compound; symmetry; case; theory; remark; result; experimental value
Nb1 Ru1 Si1; P4/nmm; -; LDA; -; D(E) averaged from about 0.2 eV below to about 0.2 eV above E_F 0.703 states/eV per atom; -
chernovite-(Y) (yttrium orthoarsenate); -; -; r2SCAN; -; "D_calc 4.792 g/cm3; average nearest-neighbour interatomic distance 1.796 Å; a 7.071 Å; c-axis lattice parameter 6.316 Å"; density = 4.866 g/cm³ (chernovite, single crystal, calculated from X-ray cell), a = 7.046, c = 6.289 Å (single crystal, single-crystal X-ray diffraction)
Ge2SnS2Se; P3m1; -; PBEsol; -; lowest Γ-point phonon frequency excluding acoustic modes (imaginary reported as negative) 59.11 cm⁻¹; -
Ga1 Li1 S1 Se1; I2₁2₁2₁; -3% (010) biaxial strain, out-of-plane dimension fixed; PBEsol; -; lowest Γ-point phonon frequency excluding acoustic modes (imaginary reported as negative) 79.24 cm⁻¹; -
Ag1 S3 Sc1 Sr1; Cmcm; cell parameters taken from SrScAgSe₃; r2SCAN; without LO-TO splitting; highest optical phonon frequency at Γ 287 cm⁻¹; -
BaNi2Ga2; C2/m; -; PBEsol; -; "D(E) averaged from about 0.2 eV below to about 0.2 eV above E_F 0.707 states/eV per atom; Drude plasma energy ħω_p averaged over directions 3.916 eV; ρ × λ (directional average) 13.88 10⁻¹⁶ Ω m²"; -
Ga1 Ir1 La1 N1; P4/nmm; -; PET-OMAD-S (machine-learned potential); -; "shear modulus (VRH average) 45.88 GPa; E_VRH 123.2 GPa; C11 185.7 GPa; C12 78.92 GPa; C13 103.0 GPa; C33 251.9 GPa"; -
Cl6 Rb3 Y1; R-3; -; PBEsol; -; "lowest Γ-point phonon frequency excluding acoustic modes (imaginary reported as negative) 51.28 cm⁻¹; ⟨ε_∞⟩ 2.500; static refractive index n(0) averaged over directions 1.581; optical anisotropy Δn (n_e − n_o) 0.011"; -
Ni1 Rh1 Y1; Imma; -; PET-OMat-S (machine-learned potential); -; average volume per atom 16.6 Å³ per atom; -
Ga2 N1 Sb1; Cm; -; r2SCAN; -; average volume per atom 19.9 Å³ per atom; -
Ca1 La1 Pd1; I4mm; -; MACE-MPA-0 (machine-learned potential); without LO-TO splitting; highest optical phonon frequency at Γ 152 cm⁻¹; -
Co2 In3 Nb3; P-62m; -; PBEsol; -; "D(E) averaged from about 0.2 eV below to about 0.2 eV above E_F 0.544 states/eV per atom; spin polarization near the Fermi level -10.56 %; shear modulus (VRH average) 72.29 GPa; E_VRH 188.2 GPa; C11 256.8 GPa; C12 105.9 GPa"; -
Sr2TeH2; I4/mmm; -; r2SCAN; -; "lowest Γ-point phonon frequency excluding acoustic modes (imaginary reported as negative) 88.57 cm⁻¹; ⟨ε_∞⟩ 5.132; static refractive index n(0) averaged over directions 2.265; optical anisotropy Δn (n_e − n_o) -0.025"; -
Zr2CN4; P-3m1; -; LDA; -; "hole effective mass (harmonic mean over directions) 2.836 m_0; shear modulus (VRH average) 30.90 GPa; E_VRH 87.72 GPa; C11 248.6 GPa; C12 152.9 GPa"; -
Ag5 In1; R32; -; r2SCAN; -; "D(E) averaged from about 0.2 eV below to about 0.2 eV above E_F 0.250 states/eV per atom; Drude plasma energy ħω_p averaged over directions 7.248 eV; unscreened plasma energy in the basal plane 7.083 eV; intraband plasma energy for polarisation parallel to the c axis 7.566 eV; ρ × λ (directional average) 11.97 10⁻¹⁶ Ω m²; basal-plane ρλ 12.24 10⁻¹⁶ Ω m²"; -
ordered ScSi₀.₅Ge₀.₅; Amm2; shear strain of +2.25% between the [010] and [001] directions; LDA; -; "D(E) averaged from about 0.2 eV below to about 0.2 eV above E_F 0.533 states/eV per atom; Fermi velocity averaged over the Fermi surface 4.191 10⁵ m/s"; -
RuPdP; P4/nmm; on the lattice of CoPdP; mBEEF; -; D(E) averaged from about 0.2 eV below to about 0.2 eV above E_F 0.688 states/eV per atom; -
Au4 Ga1 Mg4 Sn3; P-43m; -; MACE-MPA-0 (machine-learned potential); -; average volume per atom 22.4 Å³ per atom; -
Hg1 Mn1 S2; Pmc2₁; -; r2SCAN; not the ground state; lowest Γ-point phonon frequency excluding acoustic modes (imaginary reported as negative) 22.78 cm⁻¹; -
ordered In₀.₈Ga₀.₂As; Imm2; -; PBEsol; -; average volume per atom 27.0 Å³ per atom; -
strontium metavanadate (SrV₂O₆); C2/m; -; DD-r²SCANH+SOC; -; calculated E_g^dir 5.980 eV; -
C1 Ga3 Ge1 N3; Pm; at a pressure of 4.5 GPa; HSE12; -; calculated bandgap energy 3.82 eV; -
nickel monoboride (NiB); P6₃/mmc; -; HISS; -; lowest Γ-point phonon frequency excluding acoustic modes (imaginary reported as negative) 185.1 cm⁻¹; -
Cu3Ti-type Cu₃Sn; -; shear strain of +3% between the [010] and [100] directions; r2SCAN; -; lowest Γ-point phonon frequency excluding acoustic modes (imaginary reported as negative) 92.47 cm⁻¹; -